Calculated properties

According to HSE06, rhombohedral KCoS₂ (R3̄m) has a calculated band gap Eg of 2.25 eV.
At the r2SCAN+rVV10 level, Cu2Hg3Cl8 (R-3m) shows a mean atomic volume of 23.1 Å³ per atom.
At the r²SCAN level, orthorhombic CoRhGe (Pnma) shows a maximum local magnetic moment of 1.30 Bohr magnetons, a spontaneous magnetization of 0.45 T, an abs(P(EF)) of 67 % and an energy of the lowest non-ferromagnetic order relative to the ferromagnetic state of 13 meV per magnetic atom.
According to the DFT code (rVV10), protonated Si-containing AlAsO₄ with the ATO topology has a NH₃ binding strength of 140 kJ/mol, a PH₃ binding strength of 72.0 kJ/mol, a density of 2.52 g/cm³ and a largest free sphere diameter of 4.2 angstrom.
According to r²SCAN, cubic CaAcNi₄(110) (F4̄3m) (different surface termination, without spin polarization) has an E_surf of 1.17 J/m^2.
According to HSE06, Hf2ON2 (P3m1) has a mean atomic volume of 11.5 Å³ per atom.
At the learned potential, on a structure that it relaxed and DFT didn't level, tetragonal Mg₂Ir₂Al(001) (I4/mmm) shows a machine-learning force field (MLFF) adsorption energy ΔE_ads of H at a geometry relaxed only with the MLFF of -0.22 eV, an adsorption energy of CH₃ predicted by a machine-learned interatomic potential on its own optimized structure, with no DFT optimization of 0.99 eV and an adsorption energy difference (H minus CH₃) from a machine-learning interatomic potential at its own optimized geometry without DFT reoptimization of -1.21 eV.
At the r²SCAN level, tetragonal NdNiSb (P4/nmm) (remark: 4f moments left out) shows a magnetic moment of 0.00 μB/atom.
At the r²SCAN level, hexagonal Zr₅SiSb₃(101̄0) (P6₃/mcm) shows a WF of 4.14 eV.
According to PBEsol, I on strained Si(111) (ε = +1%) (remark: counted from the hydrogen-terminated face) has a surface stress change Δτ of -1.56 N/m.
When Ag2HgI4 (I-4) is measured, the volume is 36.01 Å³/atom (diffraction). According to r2SCAN+rVV10, beta-silver mercuric iodide has a mean atomic volume of 36.3 Å³ per atom.
At the r²SCAN level, trigonal Be₃ZrTe₅ (P3m1) shows an E_form of -0.60 eV/atom.